DFT results

* monoclinic CaMg3C6 [Pm]: DFT (r2SCAN) bulk modulus 86 GPa
* scheelite-type SrMoO4: PET-OMat-S (machine-learned potential) bulk modulus 63 GPa [observed: bulk modulus 71 GPa (scheelite, powder, 300 K, high-pressure x-ray diffraction)]
* tetragonal CaMg2CdTe2Se2 [I4/mmm]: DFT (r2SCAN) bulk modulus 54 GPa
* AgAs2 [P21/c]: DFT (PBEsol) bulk modulus 61 GPa